Computed values

- NaOH (space group No. 57), cadmium at the sodium position (Cd_Na), 1/8 substitution: GGA-PBE calculated widest band gap in the vicinity of the Fermi level 2.244 eV, calculated HOMO-LUMO energy gap ΔEHL 0.000 eV
- Ag₂BiO₃ (space group No. 7): PBE+D3(BJ) calculated widest band gap in the vicinity of the Fermi level 1.077 eV, calculated HOMO-LUMO energy gap ΔEHL 0.592 eV; vs measured: Ag2BiO3 (Pnn2): optical gap = 1.25 eV (roughly, at an unstated temperature, by spectroscopic ellipsometry, on a polycrystal)
- ordered BeGe₀.₅Si₀.₅As₂ (space group No. 82), sulfur at the arsenic position (S_As), 1/16 substitution: DFT-LDA calculated widest band gap in the vicinity of the Fermi level 0.382 eV, calculated HOMO-LUMO energy gap ΔEHL 0.000 eV
- BN, sheet: HSE06@PBE calculated widest band gap in the vicinity of the Fermi level 5.654 eV, calculated HOMO-LUMO energy gap ΔEHL 5.654 eV
- benitoite (BaTiSi₃O₉): HSE calculated widest band gap in the vicinity of the Fermi level 4.872 eV, calculated HOMO-LUMO energy gap ΔEHL 4.872 eV
- BAlAs2 (space group P-4m2): HSE06+D3(BJ) calculated widest band gap in the vicinity of the Fermi level 1.340 eV, calculated HOMO-LUMO energy gap ΔEHL 1.340 eV
- Ba₃ZrSnO₇ (space group No. 107): HSE06@PBE calculated widest band gap in the vicinity of the Fermi level 4.158 eV, calculated HOMO-LUMO energy gap ΔEHL 4.158 eV
- CdCl2-type NiCl₂, ε_biaxial = -4.5%, strain plane (0001): HSE calculated widest band gap in the vicinity of the Fermi level 3.762 eV, calculated HOMO-LUMO energy gap ΔEHL 3.762 eV, maximum local spin moment 1.609 Bohr magnetons; vs measured: unstrained NiCl2 (R-3m): band gap = 4.7 eV (single crystal, 100 K, photoconductivity), ordered moment = 2.11 μB (for Ni)
- MgHg₂Zn₃S₆ (space group No. 8), neutral vacant sulfur site (Va_S) (site 5 of 6), calculated in a cell of 24 atoms: HSE06@PBE calculated widest band gap in the vicinity of the Fermi level 1.932 eV, calculated HOMO-LUMO energy gap ΔEHL 1.932 eV
- InGa₄AlP₆ (space group No. 146), lead at the gallium position (Pb_Ga) (site 1 of 2), 1/8 substitution: GGA-PBE (remark: doubtful) calculated widest band gap in the vicinity of the Fermi level 0.784 eV
- K5RbS6 (space group Amm2), neutral O interstitial, 36-atom cell: PBE+D3 calculated widest band gap in the vicinity of the Fermi level 1.284 eV, calculated HOMO-LUMO energy gap ΔEHL 1.284 eV
- proustite Ag₃AsS₃, neutral vacant arsenic site (Va_As), calculated in a cell of 28 atoms: mBJ calculated widest band gap in the vicinity of the Fermi level 1.442 eV, calculated HOMO-LUMO energy gap ΔEHL 0.000 eV; vs measured: undoped Ag3AsS3 (R3c): band gap = 2.0 eV (approximate)